[optPBE-vdW] Ga2GeTe [I-42d]: lowest zone-center optical phonon frequency (negative if imaginary) = 54.42 cm-1
[r²SCAN] NbRuNiCu [Pmmm, orthorhombic]: formation energy = -0.2 eV/atom
[PBEsol] Sc6InN7 [I4/mmm, tetragonal] (remark: without LO-TO splitting): highest optical phonon frequency at Γ = 617 cm-1
[r²SCAN] ordered Cd0.75Zn0.25Se [R3m, rhombohedral], at a pressure of 2 GPa: lowest zone-center optical phonon frequency (negative if imaginary) = 24.85 cm-1
[PET-OMAD-S (machine-learned potential)] ScKTe2 [P-42_1m, tetragonal]: average volume per atom = 33 A^3/atom
[PBEsol] LaRh2In3 [P6/mmm, hexagonal]: average DOS within approximately ±0.4 eV of the Fermi level = 0.727 states/eV per atom, max. Γ phonon freq. (computed cell) = 251.5 cm-1
[SevenNet-0 (machine-learned potential)] La2InGa [Fm-3m]: average volume per atom = 29 A^3/atom
[HSE06] Cu5Ga [Cmmm, orthorhombic]: calculated band gap = 0.0 eV
[HSE06] HfNbCSi [Pmn21]: calculated band gap = 0.0 eV
[r2SCAN0] Bi2Te2Se [P2_1/m, monoclinic]: calculated smallest direct gap = 1.687 eV [experiment: Bi2Te2Se (R-3m): band gap 0.3 eV]
[PBEsol] Rh4Sn3Pb5 [P-43m, cubic], uniaxial [110] strain of +2.4%: average volume per atom = 23 A^3/atom
[HSE06] NbNi3 [Pm-3m]: average volume per atom = 12 A^3/atom [experiment: NbNi3 (Pmmn): volume 12.32 Å³/atom (diffraction)]
[r²SCAN] LiCaCoH6 [F-43m, cubic]: lattice parameter a = 6.750 Å, mass per unit volume = 2.418 g/cm^3, ⟨dNN⟩ = 1.718 Å
[r2SCAN+D3(BJ)-ATM] bcc Ba: average DOS within approximately ±0.2 eV of the Fermi level = 1.241 states/eV per atom, average Fermi velocity = 4.003 10⁵ m/s, Drude plasma energy ħω_p averaged over directions = 2.981 eV, product of resistivity and electron mean free path, averaged over directions = 24.65 10⁻¹⁶ Ω m²
[HSE06] Ta4Cr [R-3m, rhombohedral]: average volume per atom = 17 A^3/atom
[r²SCAN] WRh3Al4 [Pmmm, orthorhombic]: calculated band gap = 0.0 eV